DFT results

| formula | space group | case | theory | volume [Å³/atom] | experiment |
|---|---|---|---|---|---|
| cubic perovskite rubidium cobalt trifluoride | - | - | PBEsol | 13.5 | - |
| RbVNiO₆ (rubidium vanadium nickel oxide) | Imma | - | LDA | 12.1 | - |
| Pt₆GeSi₂ | P-6 | - | PET-OMat-S (machine-learned potential) | 15.2 | - |
| PbSiCSn | Pmm2 | - | PBE | 23.6 | - |
| bcc elemental iron | Im-3m | (001)-plane biaxial strain: -1.5% | EAM (force field) | 11.6 | unstrained Fe (Im-3m): volume 11.84 Å³/atom (diffraction) |
| α-dimagnesium silicate | - | +1.5% [100] uniaxial strain | rigid-ion Morse (force field) | 10.7 | unstrained Mg2SiO4 (Pnma): volume 10.33 Å³/atom (298 K, diffraction) |
| In4Se3S | Pm-3m | - | PBEsol | 23.9 | - |
| Te3O4 | Pmmm | at 2 GPa | MACE-MPA-0+D3(BJ) (machine-learned potential) | 20.9 | - |